Simulation summary

In₄Sn [P3m1, No. 156] was studied in r²SCAN+rVV10, where its net magnetic moment μ equals 0.00 μB per atom.

indium oxychloride (InOCl) [Pmmn, No. 59] was studied in HSE06+D3, where its net magnetic moment μ equals 0.00 μB per atom.

Within r²SCAN+rVV10, MgCoGe [P4/nmm, No. 129] (remark: the magnetic order is undecided) is found to have a net magnetic moment μ of 0.00 μB per atom.

Within r²SCAN+rVV10, Pd2SnTe3Se3 [R3] is found to have a net magnetic moment μ of 0.00 μB per atom.

HfMoB [Cmcm, No. 63] was studied in r2SCAN, where its net magnetic moment μ equals 0.00 μB per atom.

fluorite thorium dioxide was studied in HSE06, where its net magnetic moment μ equals 0.00 μB per atom.

NdAlGe [I4₁md, No. 109] was studied in r2SCAN (remark: 4f moments left out), where its net magnetic moment μ equals 0.00 μB per atom. Experiment gives it a saturation moment per atom of 0.9367 μB (tetragonal LaPtSi type, 1.8 K, high-field magnetisation).

Within r2SCAN, LiYSi [P6̄2m, No. 189] is found to have a net magnetic moment μ of 0.00 μB per atom.

Y2CCl3 [C2/m] was studied in r²SCAN+D4, where its net magnetic moment μ equals 0.00 μB per atom.

Ho2CrO6 [I41/acd] was studied in r2SCAN (remark: 4f moments left out), where its net magnetic moment μ equals 0.00 μB per atom.

Within r2SCAN, Li₂AgGe₂ [I4₁/amd, No. 141] is found to have a net magnetic moment μ of 0.00 μB per atom.

Within vdW-DF-cx, K₆AsOBr [F4̄3m, No. 216] is found to have a net magnetic moment μ of 0.00 μB per atom.

RbBaCuZrO₄ [P4/nmm, No. 129] was studied in r2SCAN, where its net magnetic moment μ equals 0.00 μB per atom.

AcHO [F4̄3m, No. 216] was studied in r²SCAN+D4, where its net magnetic moment μ equals 0.00 μB per atom.

BaVO3F [Pnma] was studied in r²SCANh, where its net magnetic moment μ equals 0.00 μB per atom.

NaZnP [P4/nmm, No. 129] was studied in optB86b-vdW, where its net magnetic moment μ equals 0.00 μB per atom.